Calculated properties

compound  symmetry  case  theory  calculated band gap [eV]  experimental value
LiMn₂Te₄  Fd3̄m  -  DFT-HSE06  0.0  -
cubic double perovskite Ba₂BiSbO₆  -  -  GLLB-SC  3.2  -
tetragonal Bi₄Ti₃O₁₂  -  initially I4/mmm  DFT-r2SCAN  1.8  Bi4Ti3O12 (phase not stated): band gap = 3.1 eV
ScLuAl₂Se₆  P2₁/c  -  DFT-HSE06  1.4  -
ordered Cd₀.₂₅Zn₀.₇₅S  P3m1  -1.2% strain applied along the [11̄00] axis  DFT-PBEsol  1.5  Cd0.25Zn0.75S (alloy, P63mc): band gap = 3.2 eV (film, optical absorption)
Ta2AsP  P-6m2  P-6m2 order with 62% unlike pairs  DFT-PBE  0.0  -
MnSbS₃  R3̄  biaxial ε_∥ = -0.8%, (0001) plane  r2SCAN+rVV10  0.4  -
ZrMoSe₅  Pm  at 2.5 GPa  DFT (LDA)  0.0  -
Li₇Mg  P6̄m2  -  DFT-r2SCAN  0.0  -
BiInTe3  -  sheet  HSE06@PBE  0.8  -
ordered GeS₀.₅Se₀.₅  P2₁/m  +3.6% biaxial (001) strain at constant perpendicular cell length  HSE06@PBE  1.7  unstrained GeS0.5Se0.5 (alloy, Pnma): band gap = 1.38 eV (polarised absorption and photoreflectance)
S  P3₁21  biaxial ε_∥ = +1.6%, (112̄0) plane  PBE+D3(BJ)  1.7  unstrained S (Fddd): band gap = 2.65 eV (298 K)
HfSnS₂Se₂  P3m1  -  GW (G0W0 from PBE)  0.8  -
RbAuSe  Cmcm  biaxial ε_∥ = +3%, (001) plane  DFT-PBEsol  1.6  -
Ca₄HfN₄  P1̄  biaxial ε_∥ = +1%, (100) plane  PBE0@PBE  2.9  -
ordered Ge₀.₁₂₅Sn₀.₈₇₅  P4̄3m  +1.6% strain applied along the [110] axis  DFT-PBEsol  0.0  -
In3GaO6  R3  -  PBE0@PBE  3.3  -
ordered CdS₀.₃₇₅Se₀.₆₂₅  P2/m  -  revPBE  0.0  -
ordered Cd₀.₅Zn₀.₅S  R3m  -  DFT-PBEsol  1.3  -
Ce₂SnO₆  P3̄m1  -  PBEsol0  3.7  -
Fe₂GaAs  P2₁  -  optB88-vdW  0.0  -
Sn₇C  P3m1  -  DFT-PBEsol  0.0  -
Al4As3Sb  R3m  at 8 GPa  DFT-PBE  0.4  -
paraelectric LiNbO₃  -  -  HSE03  3.5  LiNbO3 (trigonal, R3c): band gap = 4.2 eV (single crystal)